DFT results

PBEsol gives a freestanding sheet of arsenic trisulfide an ionization potential (IP) of 5.61 eV.
PBEsol predicts that wurtzite indium antimonide has a volume of 34.6 A^3/atom. When InSb (F-43m) is measured, the volume is 33.98 Å³/atom (diffraction).
SevenNet-0 (machine-learned potential) predicts that O₆Sc₂SrZr [R32] has a lowest optical-branch frequency at the BZ center (negative for an imaginary mode) of -242.8 cm-1.
PBE0 gives Al₃As₂Sb [P3m1] (using the Ga₃As₂Sb cell parameters) a calculated smallest direct gap of 2.176 eV.